Computed values

Task: estimate the MACE-MPA-0 (machine-learned potential) result for CsAlH4 [I-4m2] (remark: without LO-TO splitting).
Answer: top zone-centre optical mode 1788 cm⁻¹

Task: estimate the r2SCAN result for lanthanum yttrium lutetium oxide (LaYLu2O6) [P4/mmm, no. 123] (remark: without LO-TO splitting).
Answer: top zone-centre optical mode 801 cm⁻¹

Q: What does PBE+D3(BJ) give for stibnite (Sb2S3) [Pnma] (on the lattice of Sb2Se3) (remark: without LO-TO splitting)?
A: The top zone-centre optical mode is 330 cm⁻¹.

Task: estimate the PBE result for lithium niobite (LiNbO2) ((0001) biaxial strain, ε = +0.5%) (remark: without LO-TO splitting).
Answer: top zone-centre optical mode 680 cm⁻¹

Q: What does PBE give for CsGeI2Br [Pmmm, no. 47] ((001) biaxial strain, ε = +1%) (remark: without LO-TO splitting)?
A: The top zone-centre optical mode is 129 cm⁻¹.

In experiments on BaTiO3 (P4mm) at ambient pressure, the highest zone-centre phonon is 515 cm⁻¹ (single crystal, Raman).
Task: estimate the PBEsol+U result for tetragonal BTO [P4mm, no. 99] (at 4 GPa) (remark: doubtful; without LO-TO splitting).
Answer: top zone-centre optical mode 496 cm⁻¹

Q: What does RPBE give for hexagonal Na3Sb [P63/mmc] (-0.8% biaxial strain in the (0001) plane) (remark: without LO-TO splitting)?
A: The top zone-centre optical mode is 195 cm⁻¹.

Task: estimate the SevenNet-l3i5 (machine-learned potential) result for the Rh-Co compound RhCo [P-6m2, no. 187] (+2.4% biaxial strain in (10-10), no Poisson relaxation) (remark: without LO-TO splitting).
Answer: top zone-centre optical mode 278 cm⁻¹